AuLuSi (P6_3mc, no. 186), using the LaAuSi cell parameters by HISS+SOC (remark: doubtful) => computed band gap 0.0 eV
Ru, +3% uniaxial strain parallel to [0001] by HSE06 => volume 13 Å³ per atom [experiment: unstrained Ru (P63/mmc): volume 13.55 Å³/atom (diffraction)]
TiGeP2O (Cc, no. 9) by PBEsol => energy of formation -0.7 eV per atom
GaScGe2O7 (C2) by r²SCAN+D3(BJ) => mean electron mass 0.39 electron masses